DFT results

Formula	Space group	Case	Theory	Result	experiment
pyrochlore Lu₂Ru₂O₇	-	bands: r2scan, kelvin: 600	r²SCAN+DMFT on the frontier bands at 600 K, paramagnetic	paramagnetic DMFT energy gap in a low-energy model of the frontier bands 1.2 eV; paramagnetic-state persistent on-site moment (one Cartesian component) from dynamical mean-field theory on the frontier bands 2 Bohr magnetons	-
perovskite calcium ruthenium trioxide	-	bands: r2scan, kelvin: 600	r²SCAN+DMFT on the frontier bands at 600 K, paramagnetic	paramagnetic DMFT energy gap in a low-energy model of the frontier bands 0.0 eV	CaRuO3 (Pnma): band gap = 0 eV (a metal, no gap)
rhombohedral InCr(BO₃)₂	R-3	bands: r2scan, kelvin: 600	r²SCAN+DMFT on the frontier bands at 600 K, paramagnetic	paramagnetic DMFT energy gap in a low-energy model of the frontier bands 6.1 eV; paramagnetic-state persistent on-site moment (one Cartesian component) from dynamical mean-field theory on the frontier bands 3 Bohr magnetons	-